Simulation summary

1. lithium aluminum silicide (LiAlSi3) [P3m1]: r²SCAN formation enthalpy 0.09 eV per atom
2. intermetallic PdAu2 [I41/amd]: r²SCAN magnetic moment 0.00 μB/atom
3. BN [P-6m2]: r²SCAN mean atomic volume 9.3 Å^3/atom; vs observed: BN (F-43m): volume 5.91 Å³/atom (diffraction)
4. FeNi2P2 [P-4m2]: r²SCAN formation enthalpy -0.38 eV per atom
5. TiGeO4 [P21212]: r²SCAN formation enthalpy -2.52 eV per atom
6. ordered SrMg0.5Zn1.5 [P-6m2]: r²SCAN magnetic moment 0.00 μB/atom
7. sodium lutetium fluoride (Na3LuF6) [P-1]: r²SCAN mean atomic volume 13.4 Å^3/atom
8. strontium magnesium silicide (Sr2Mg4Si3) [P-62m]: r²SCAN mean atomic volume 23.7 Å^3/atom
9. SiP2S6 [R3]: PBE mass per unit volume 2.13 g/cc, energy above the convex hull of competing phases 75 meV/atom, cohesive energy (E_coh) 3.59 eV per atom
10. beryllium telluride (BeTe) [P63mc], (10-10) face: r²SCAN surface energy per unit area 0.50 J m-2
11. sodium molybdenum sulfide (NaMo6S8) [R-3], treated as non-magnetic: r²SCAN mean atomic volume 18.6 Å^3/atom
12. lutetium magnesium germanide (Lu3Mg2Ge3) [P63/mcm]: r²SCAN highest magnetic moment on any atom 0.07 μ_B, magnetization 0.06 T, abs(P(E_F)) 6 %
13. Na2GeBr4 [Fmm2]: r²SCAN+rVV10, for one domain at 0 K magnitude of the longitudinal piezoelectric coefficient d_33 along c 6.2 pC/N
14. thorium cobalt osmium silicide (Th2CoOsSi2) [Imm2]: r²SCAN formation enthalpy -0.63 eV per atom
15. NbCl4 [C2/m]: r²SCAN+rVV10 calculated VBM–CBM gap 1.23 eV
16. NaAlSiO4 [P213]: r²SCAN+rVV10 formation enthalpy -2.98 eV per atom; vs observed: NaAlSiO4 (nepheline, P63): formation enthalpy -497 kcal/mol (298 K)
17. lanthanum praseodymium carbide (LaPrC4) [P4/mmm]: r²SCAN mean atomic volume 16.8 Å^3/atom
18. inverse perovskite La3SnN: phonons alone in r²SCAN, at 300 K electronic mean free path ℓ at T = 300 K 3.5 nm
19. intermetallic HfRuBe2 [Cmcm]: r²SCAN mass per unit volume 9.63 g/cc, cohesive energy (E_coh) 5.35 eV per atom, DOS at E_F 0.439 per eV per atom
20. intermetallic KBi [Imma]: vdW-DF-cx formation enthalpy -0.37 eV per atom
21. lithium gadolinium rhenium hydride (LiGdReH6) [F-43m], element: H: a learned potential, harmonic, on a structure that the potential relaxed and DFT didn't lowest Γ-point optical phonon frequency from a machine-learned potential (negative if imaginary) 133 cm⁻¹, highest zone-centre mode wavenumber from an ML force field neglecting LO/TO splitting 1932 cm⁻¹, lowest vibrational wavenumber among modes that double the unit cell (machine-learned force field, negative when imaginary) 60 cm⁻¹, largest imaginary phonon frequency from a machine-learning potential (given as negative, 0 if none) 0 cm⁻¹, upper limit of the phonon spectrum predicted by an ML potential 1932 cm⁻¹, mean phonon frequency ⟨ω⟩ (MLIP) 713 cm⁻¹
22. barium platinum antimonide (BaPt2Sb2) [C2/m]: r²SCAN magnetic moment 0.00 μB/atom
23. intermetallic CuAuSn2 [P-3m1]: r²SCAN formation enthalpy -0.08 eV per atom
24. NaLiMnSe2 [P3m1]: r²SCAN electron effective mass for density of states calculations 5.21 m0, effective electron mass m_n* in the direction of lowest mass 1.29 m0, largest principal value of the conduction-band effective mass tensor 41.02 m0, splitting between the lowest and next conduction bands at the conduction band minimum 0.19 eV, hole DOS mass 2.14 m0, hole effective mass in the lightest direction 0.89 m0